Calculated properties

r²SCAN run on tetragonal Li2AgSbS4 (I-42m) finished: average volume per atom = 22 Å³/atom
r²SCAN run on rhombohedral BeHg4S3Te2 (R3m) finished: average volume per atom = 27 Å³/atom
N12 run on hexagonal VB2, -1.5% uniaxial strain along [0001] finished: average volume per atom = 8 Å³/atom; vs experimental value: unstrained VB2 (P6/mmm): volume 7.93 Å³/atom (295 K, diffraction)
vdW-DF-C09 run on rhombohedral platinum boride (Pt3B2) (R-3c) finished: average volume per atom = 12 Å³/atom
GGA-PBEsol run on rhombohedral rubidium bismuth selenide (RbBiSe2) (R-3m) finished: average volume per atom = 31 Å³/atom
r²SCAN run on trigonal Ga2AlBP4 (P3m1), +3% biaxial strain in the (10-10) plane finished: average volume per atom = 19 Å³/atom
r²SCAN run on orthorhombic TaTi3C2Si2 (Pmm2) finished: average volume per atom = 14 Å³/atom
r²SCAN run on orthorhombic LiCuZn2 intermetallic (Immm) finished: average volume per atom = 13 Å³/atom
HSE06+D3(BJ) run on trigonal NbW3Se7Te (P3m1) finished: average volume per atom = 20 Å³/atom
PET-OMAD-S (machine-learned potential) run on rhombohedral potassium indium sulfide (KInS2) (R3m) finished: average volume per atom = 24 Å³/atom; vs experimental value: KInS2 (C2/c): volume 27.91 Å³/atom (diffraction)
HISS run on orthorhombic Rb2TeS2 (Cmc2_1) finished: average volume per atom = 33 Å³/atom
GFN1-xTB (tight binding) run on orthorhombic InAl3P3Sb (Amm2) finished: average volume per atom = 23 Å³/atom